Calculated properties

crystal & symmetry & system & functional & remark & highest optical phonon frequency at Γ [1/cm] & measured \\
\hline
Ga2AlB3N2P4 & Cm & - & r²SCAN & without LO-TO splitting & 914 & - \\
tetragonal ScGaAlN3 & I4mm & at p = 10 GPa & GGA-PBEsol & without LO-TO splitting & 744 & - \\
monoclinic ordered GaP0.5Sb0.5 & C2/m & - & GGA-PBEsol & without LO-TO splitting & 192 & - \\
CdHg3Te4 & P-4m2 & - & r²SCAN & without LO-TO splitting & 144 & - \\
orthorhombic Cu2CdGeS2Se2 & Fmm2 & (001) in-plane biaxial strain of -2.4% & HSE & without LO-TO splitting & 368 & - \\
rhombohedral BaAu2Sn & R-3m & - & SevenNet-0 (machine-learned potential) & without LO-TO splitting & 78 & - \\
monoclinic lead sulphide & P21/m & at p = 6 GPa & LDA & without LO-TO splitting & 278 & PbS (Fm-3m) at ambient pressure: highest zone-centre phonon = 65 cm⁻¹ (at 300 K) \\
rhombohedral BaPdNiGa & R3m & - & GGA-PBEsol & without LO-TO splitting & 224 & - \\
Ruddlesden-Popper Ba2SnO4 & I4/mmm & +1% uniaxial strain along [110] & r²SCAN & without LO-TO splitting & 593 & - \\
rhombohedral Na2MgC2O6 & R-3m & - & MACE-MPA-0 (machine-learned potential) & without LO-TO splitting & 1408 & - \\
tetragonal YZr2Ni & P4mm & - & GGA-PBEsol & without LO-TO splitting & 193 & - \\
tetragonal MgB2SiN4 & I-42m & - & MACE-MPA-0 (machine-learned potential) & without LO-TO splitting & 908 & - \\
tetragonal MgHg2Te3 & I-4m2 & - & SOGGA & without LO-TO splitting & 257 & - \\
B2 IrAl & Pm-3m & +0.75% biaxial strain in the (110) plane & GGA-PBEsol & without LO-TO splitting & 296 & - \\
orthorhombic Hf4PdAg & Cmmm & - & HSE & without LO-TO splitting & 171 & - \\
tetragonal Rb2PI5 & I4mm & - & PBEsol+D3(BJ) & without LO-TO splitting & 338 & - \\
cubic Ti3SnC & Pm-3m & - & LDA & without LO-TO splitting & 657 & - \\
tetragonal lead diselenide & I4/mcm & (001) in-plane biaxial strain of -0.75% & PET-MAD-S 1.6 (machine-learned potential) & without LO-TO splitting & 251 & - \\
orthorhombic indium(II) sulfide & Pnnm & (001) in-plane biaxial strain of +0.5% & r²SCAN & without LO-TO splitting & 336 & unstrained InS (Pnnm): highest zone-centre phonon = 317.6 cm⁻¹ (single crystal, 300 K, Raman scattering) \\
orthorhombic CdPbGeO4 & Pmc21 & - & GGA-PBEsol & without LO-TO splitting & 500 & - \\
trigonal Ba2SrAs2 & P-3m1 & (0001) in-plane biaxial strain of -0.75% & r²SCAN & without LO-TO splitting & 147 & - \\
tetragonal ordered Ti1.5Hf0.5In & P4/mmm & - & GGA-PBEsol & without LO-TO splitting & 226 & - \\
tetragonal plumbic oxide & I4/m & -4.5% [110] uniaxial strain, lateral dimensions fixed & CHGNet 0.3.0 (machine-learned potential) & without LO-TO splitting & 576 & unstrained PbO2 (P42/mnm): highest zone-centre phonon = 653 cm⁻¹ (Raman) \\
rhombohedral GeSb2S4 & R-3m & - & rVV10 & without LO-TO splitting & 271 & - \\
tetragonal MoIr2Cu & P4/mmm & - & GGA-PBEsol & without LO-TO splitting & 241 & - \\
cubic MgZr3C & Pm-3m & - & WC & without LO-TO splitting & 581 & - \\
CdZnHg2STe3 & Amm2 & -0.8% biaxial strain in the (001) plane & r²SCAN & without LO-TO splitting & 231 & - \\
GaAl3N3P & Amm2 & - & HISS & without LO-TO splitting & 640 & - \\
D019 WCo3 & P63/mmc & uniaxially strained by -1% along [0001] & GGA-PBEsol & without LO-TO splitting & 322 & - \\
tetragonal Pd2CuGa & P4/mmm & - & r²SCAN & without LO-TO splitting & 225 & - \\
tetragonal Cd2AsI & I-42d & at p = 1 GPa & SevenNet-0 (machine-learned potential) & without LO-TO splitting & 222 & - \\
orthorhombic antimony(III) selenide & - & -3% equibiaxial strain in (010), other strain components zero & HSE06+D3 & without LO-TO splitting & 238 & unstrained Sb2Se3 (orthorhombic Pbnm, Pnma): highest zone-centre phonon = 213.3 cm⁻¹ (single crystal, Raman spectroscopy) \\